| formula | space group | case | observed | method | bulk modulus B_0 [GPa] |
|---|---|---|---|---|---|
| hexagonal GaP | - | - | GaP (F-43m): bulk modulus = 88.7 GPa | DFT (LDA) | 87 |
| InNa3O2 | Pmmm, orthorhombic | - | - | MACE-MPA-0 (machine-learned potential) | 35 |
| BaLi2Se2 | I4/mmm | - | - | PET-OMat-S (machine-learned potential) | 37 |
| Al3P2As | P3m1 | - | - | WC | 82 |
| TiTaAl2 | Pmmm | - | - | DFT (PBEsol) | 143 |
| In4GaSb2As3 | R3m, rhombohedral | - | - | PET-OMat-S (machine-learned potential) | 44 |
| ordered Ta0.5Nb0.5C | P-6m2, hexagonal | - | - | PET-MAD-S 1.6 (machine-learned potential) | 229 |
| CsCl-type YZn | - | - | bulk modulus = 62 GPa | DFT (PBEsol) | 67 |
| PbSrHf2O6 | Pmm2, orthorhombic | - | - | MACE-MPA-0 (machine-learned potential) | 149 |
| IrNiGeSi | Pmn21 | - | - | PET-OMat-S (machine-learned potential) | 164 |
| SrAl3Ga | Cmmm, orthorhombic | - | - | PET-OMat-S (machine-learned potential) | 53 |
| LiRhAl2 | Fm-3m, cubic | - | - | DFT (PBEsol) | 127 |
| AlB4P5 | R3m, rhombohedral | - | - | PET-MAD-S 1.6 (machine-learned potential) | 141 |
| Ni4MgGe | P-6m2, hexagonal | - | - | PET-OMat-S (machine-learned potential) | 150 |
| Cd3Mg3S5Te | P3m1, trigonal | - | - | PET-OMat-S (machine-learned potential) | 49 |
| ZrGeO4 | P4/nbm, tetragonal | - | ZrGeO4 (I41/a): bulk modulus = 238 GPa | DFT (PBEsol) | 233 |
| Hf2GeSiO8 | Cmm2, orthorhombic | - | - | MACE-MPA-0 (machine-learned potential) | 208 |
| rocksalt LaS | Fm-3m, cubic | - | bulk modulus = 83 GPa (fcc) | DFT (r2SCAN) | 85 |
| CuGaAl | R-3m, rhombohedral | - | - | PET-OMat-S (machine-learned potential) | 84 |
| cubic CsPbF3 | Pm-3m, cubic | at 2 GPa | - | DFT (PBE) | 48 |
| wurtzite HgTe | - | optimized starting from the Cmc2_1 phase | HgTe (zincblende, F-43m): bulk modulus = 43 GPa | Stillinger-Weber (force field) | 42 |
| ordered Si0.5Ge0.5 | R-3m, rhombohedral | - | - | PET-OMAD-S (machine-learned potential) | 76 |
| Na2TaNbO6 | Fm-3m, cubic | - | - | MACE-MPA-0 (machine-learned potential) | 183 |
| Cd4MgTe5 | Imm2 | - | - | MACE-MPA-0 (machine-learned potential) | 33 |
| Al | - | - | bulk modulus = 75.5 GPa (293 K) | DFT (PBEsol) | 83 |
| MgZr2N3Cl | P4/mmm, tetragonal | - | - | MACE-MPA-0 (machine-learned potential) | 151 |
| Nb3VO8 | P2/m | - | - | SevenNet-0 (machine-learned potential) | 148 |
| La2ScAlO6 | R-3, rhombohedral | - | - | SevenNet-l3i5+D3(BJ) (machine-learned potential) | 172 |
| Zn3GeSSe2Te | Pm, monoclinic | - | - | PET-OMAD-S (machine-learned potential) | 51 |
| Nb3ZrO8 | Cmmm, orthorhombic | - | - | SevenNet-l3i5 (machine-learned potential) | 245 |
| SnSi11 | Cm, monoclinic | - | - | MACE-MPA-0 (machine-learned potential) | 64 |
| AlB2-type MgB2 | - | - | bulk modulus = 142.5 GPa (ceramic, resonant ultrasound spectroscopy) | MACE-MPA-0 (machine-learned potential) | 160 |